Simulation summary

compound  symmetry  system  measured  functional  remark  electron affinity [eV]
Al2PSb(11-20) surface  P3m1, #156  6.1 Å thick film  -  WC  -  4.5
alpha-GeSe  Pnma, #62  2D form, 2 ML  GeSe (Pnma): electron affinity = 4.27 eV (ionisation energy less the band gap)  optB86b-vdW  -  3.7
3R-MoS2  -  2D form, 2 ML  MoS2 (P63/mmc): electron affinity = 4 eV  r²SCAN+rVV10  doubtful  4.3
Zn6TeS2Se3  C2  (100) surface, 17.9 Å film  -  RPBE  -  3.6
In3P2As  Imm2  (010) surface, 18.9 Å film  -  PW91  -  4.3
epsilon-Lu2S3(0001) surface  -  9.0 Å thick film  -  r²SCAN+D4  -  4.6
F3In(11-20) surface  R-3c, #167  5.4 Å thick film  -  LDA  -  6.6
Hf2MgO5(001) surface  Cmcm, #63  10.4 Å thick film  -  PBEsol  -  1.8